Calculations on IrCu2Al3 [Fmm2] with DFT (PBEsol) yield a volume of 13.6 Å³/atom.
With MACE-MPA-0 (machine-learned potential), we obtain for Cd4SSe3 [Cm] a volume of 29.2 Å³/atom.
Calculations on LaNi2GaSi [I4mm] with DFT (PBEsol) yield a volume of 16.6 Å³/atom.
With PBE+D3, we obtain for BiSbSeTe2 [P2/m] a volume of 31.7 Å³/atom.
Calculations on Ba2PbBi2 [Cmc2_1] with DFT-LDA yield a volume of 38.3 Å³/atom.
Calculations on TiSiC2 [P3m1] (+0.8% biaxial strain in the (11-20) plane) with DFT-LDA yield a volume of 11.4 Å³/atom.
Calculations on baddeleyite-type HfO2 with DFT (PBEsol) yield a volume of 11.3 Å³/atom. As measured, it has a volume of 11.53 Å³/atom (diffraction).
Calculations on 1T-TiSe2 [P-3m1] (-0.8% biaxial strain in the (0001) plane) with DFT-LDA yield a volume of 19.9 Å³/atom. In experiments on unstrained TiSe2 (P-3m1), the volume is 21.80 Å³/atom (diffraction).
Calculations on Ni2GeSi [P2_1/m] (at 6 GPa) with DFT (PBE) yield a volume of 12.5 Å³/atom.
Calculations on SrAlGeH [P3m1] with DFT (PBE) yield a volume of 19.8 Å³/atom.
Calculations on Na2TlAlCl6 [P4/mmm] with DFT (PBEsol) yield a volume of 29.8 Å³/atom.
With r2SCAN meta-GGA, we obtain for LiNi3Cu3Ga [Amm2] a volume of 11.3 Å³/atom.
Calculations on NiB2C2 [Pnnm] with DFT (PBE) yield a volume of 8.3 Å³/atom.
Calculations on AlB2-type HfB2 (+1.5% uniaxial strain along [0001]) with r2SCAN meta-GGA yield a volume of 10.0 Å³/atom. In the lab, unstrained HfB2 (P6/mmm) shows a volume of 9.90 Å³/atom (diffraction).
With DFT (PBEsol), we obtain for WCo7 [P4/mmm] a volume of 10.9 Å³/atom.
Calculations on ScInN2 [R-3m] with DFT (PBEsol) yield a volume of 11.9 Å³/atom.
Calculations on NaLaAg2Zn2 [Cm] (+1.6% uniaxial strain along [010]) with PET-MAD-S 1.6 (machine-learned potential) yield a volume of 21.8 Å³/atom.
With rev-vdW-DF2, we obtain for CdPbO2 [P4/nmm] a volume of 17.3 Å³/atom.
With DFT (PBE), we obtain for Zr4Mn2In5 [P2/m] a volume of 21.1 Å³/atom.
With MACE-MPA-0 (machine-learned potential), we obtain for CuInO2 [P3m1] a volume of 14.5 Å³/atom. Measurements on CuInO2 (R-3m) find a volume of 13.60 Å³/atom (diffraction).
Calculations on Sc4InN5 [R-3m] (+1.6% biaxial strain in the (0001) plane) with MACE-MPA-0 (machine-learned potential) yield a volume of 12.1 Å³/atom.
With revPBE+D3(BJ), we obtain for Cd2SSe [P3m1] a volume of 26.6 Å³/atom.
With PET-OMat-S (machine-learned potential), we obtain for Mo2Re [Fmmm] (-2% biaxial strain in the (001) plane) a volume of 15.2 Å³/atom.
Calculations on CsTlHBr [P4mm] with PET-MAD-S 1.6 (machine-learned potential) yield a volume of 37.2 Å³/atom.